When AlBN2 [Imm2] is calculated with r2SCAN+D3(BJ), the calculated band-gap energy is 2.93 eV.
We ran PBE+D3(BJ) on ordered Hf0.5Zr0.5S2 [P2/m] (+1% equibiaxial strain in (100)) and found that its reciprocal of the direction-averaged inverse hole effective mass is 0.655 m₀, its energy difference ΔE with respect to the unstrained lattice is 2.174 meV atom⁻¹ and its average of the two in-plane principal stresses (tension taken as positive) is 1.576 GPa.
When γ-molybdenum monocarbide (+2.25% [1-100]/[11-20] shear strain) is calculated with DFT-PBE, the lowest optical-branch frequency at the BZ center (negative for an imaginary mode) is 516.8 cm⁻¹.
We ran DFT-PBEsol on LiPtIn2 [Fm-3m] and found that its ΔHf is -0.53 eV atom⁻¹.
When a sheet of Cr2I2ClBr3 (+1% biaxial strain in its plane) is calculated with DFT-PBE, the net spin moment is 0.75 Bohr magnetons per atom.
In experiments on unstrained ZnO (P63mc), the volume is 11.80 Å³/atom (diffraction). When ZnO [P42/mnm] (-0.5% biaxial strain in the (001) plane) is calculated with PET-OMAD-S (machine-learned potential), the cell volume per atom is 12.3 Å³ per atom.
We ran DFT-PBE on ordered Ga0.5In0.5P0.5Sb0.5 [Pmm2] and found that its longest Ga–neighbour distance in the first coordination sphere is 2.658 Å.
We ran DFT (LDA) on ordered Mg0.5Zn0.5O [R3m] (-1.2% equibiaxial strain in (0001)) and found that its cell volume per atom is 11.4 Å³ per atom.
When ScTaCl8 [P2] is calculated with PBE+D3(BJ) (remark: doubtful), the reciprocal of the direction-averaged inverse hole effective mass is 2.159 m₀.
In the lab, LaNiAsO (P4/nmm) at ambient pressure shows a band gap of 0 eV (a metal, no gap). When LaNiAsO [P4/nmm] (at 4 GPa) is calculated with DFT-r2SCAN, the calculated band-gap energy is 0.00 eV.
When ordered KSn0.5Ge0.5Cl3 [Pm] (-1.5% equibiaxial strain in (100)) is calculated with DFT-r2SCAN, the CBM effective mass is 1.61 m₀.
Experiment gives Si3N4 (P31c) an optical gap of 5.6 eV (powder, diffuse reflectance edge). We ran GFN1-xTB (tight binding) on α-silicon nitride [P31c] and found that its calculated smallest valence-to-conduction band gap at the same k-point is 5.183 eV.
We ran DFT-PBEsol on ordered HgS0.5Te0.5 [P3m1] and found that its incompressibility is 48 GPa.
We ran DFT-PBEsol on gamma-Ca2SiO4 [Pnma] (-2% biaxial strain in the (100) plane) and found that its CBM effective mass is 0.55 m₀.
We ran PBE+D3(BJ) on GaSb [Cmcm] and found that its DOS within ~0.2 eV of EF is 0.359 states/eV per atom, its mean Fermi velocity ⟨vF⟩ is 10.02 10⁵ m/s and its E − E(P4/mmm) is -125.6 meV atom⁻¹.
When SnSeTe [P3m1] (uniaxial [1-100] strain of -2.25%) is calculated with PBE+D3(BJ), the mean ε_trans is 0.891 %.
We ran DFT-PBEsol on a 2D slab of PbSe (lead selenide) (uniaxially strained in-plane by -0.5%, normal to a shortest lattice vector) and found that its lowest optical-branch frequency at the BZ center (negative for an imaginary mode) is 36.03 cm⁻¹.
When FeIn2S4 [Fd-3m] is calculated with PET-OMat-S (machine-learned potential), the polycrystalline longitudinal sound velocity is 4.903 km s⁻¹, the polycrystalline shear wave velocity is 2.573 km s⁻¹ and the Debye temperature from elastic wave velocities is 307.1 K.
Experimentally, SrFCl (P4/nmm) has a volume of 19.74 Å³/atom (diffraction). When PbFCl-type SrFCl is calculated with PET-MAD-S 1.6 (machine-learned potential), the cell volume per atom is 19.9 Å³ per atom.
We ran DFT (LDA) on layered lithium cobalt oxide [R-3m] (uniaxial [0001] strain of +1.5%) and found that its energy difference ΔE with respect to the unstrained lattice is 1.044 meV atom⁻¹ and its uniaxial stress (+ tensile, − compressive) is 3.016 GPa.
We ran SevenNet-0 (machine-learned potential) on GaB4P4As [R3m] and found that its ΔHf is -0.22 eV atom⁻¹.
When MnFePt6 [P4/mmm] is calculated with PW91, the DOS within ~0.2 eV of EF is 0.831 states/eV per atom, the spin polarisation near the Fermi level is 2.62 % and the maximum local spin moment is 3.788 μ_B.
We ran GFN1-xTB (tight binding) on Al4P2AsSb [P-42m] (-3.6% uniaxial strain along [110]) (remark: without LO-TO splitting) and found that its highest Γ-point phonon frequency is 409 cm⁻¹.
When MnCoNi2 [Pmmm] (-0.5% uniaxial strain along [001]) is calculated with AM05, the net spin moment is 0.00 Bohr magnetons per atom.